First-principles data

Task: estimate the r2SCAN+U result for AgMnF6 in P-1, triclinic.
Answer: heat of formation -2.1 eV/atom

Task: estimate the r2SCAN result for Mg<sub>2</sub>Rh<sub>3</sub>Si in R-3m.
Answer: heat of formation -0.6 eV/atom

Q: What does r2SCAN+rVV10 give for Mn6Al5Si6 in Pmm2?
A: The heat of formation is -0.2 eV/atom.

Task: estimate the r2SCAN result for Na<sub>2</sub>Cd<sub>11</sub> in Pm-3.
Answer: heat of formation -0.1 eV/atom

Task: estimate the r2SCAN+U result for CuTiO<sub>3</sub> in Cc.
Answer: heat of formation -2.2 eV/atom

Q: What does r2SCAN give for Nd<sub>2</sub>ReC<sub>2</sub> in Pnma?
A: The heat of formation is -0.4 eV/atom.

Q: What does r2SCANh give for BiCdO<sub>3</sub> in R3?
A: The heat of formation is -1.1 eV/atom.

Q: What does r2SCAN give for Mn<sub>2</sub>Fe<sub>2</sub>AsS in Cmcm?
A: The heat of formation is -0.5 eV/atom.

Q: What does r2SCAN+U give for Ni<sub>4</sub>VO<sub>4</sub>(PO<sub>4</sub>)F<sub>2</sub> in P2<sub>1</sub>/c?
A: The heat of formation is -2.0 eV/atom.

Task: estimate the r2SCAN result for MgGa2GeN4 in Pmn21.
Answer: heat of formation -0.7 eV/atom

Q: What does r2SCAN give for SrNiBN in P4/nmm?
A: The heat of formation is -0.8 eV/atom.

Q: What does rev-vdW-DF2 give for As in Pm-3m?
A: The heat of formation is 0.1 eV/atom.
When As (yellow) is measured, the formation enthalpy is 14.6 kJ/mol (relative to grey arsenic).

Q: What does r2SCAN give for HfTiO<sub>4</sub> in I-4m2?
A: The heat of formation is -3.5 eV/atom.
Experimentally, HfTiO4 (orthorhombic alpha-PbO2 type, disordered, Pbcn) has a formation enthalpy of -2034 kJ/mol (powder, 298 K, oxide-melt solution calorimetry with tabulated oxide enthalpies).

Q: What does r2SCAN+U give for Ni<sub>2</sub>(SeO<sub>3</sub>)Cl<sub>2</sub> in Pnma?
A: The heat of formation is -1.0 eV/atom.

Task: estimate the r2SCAN+U+rVV10 result for murdochite-type Ni6MnO8 in Fm-3m.
Answer: heat of formation -1.4 eV/atom

Task: estimate the PBEsol result for TiNbV<sub>3</sub>Mo in R3m.
Answer: heat of formation 0.0 eV/atom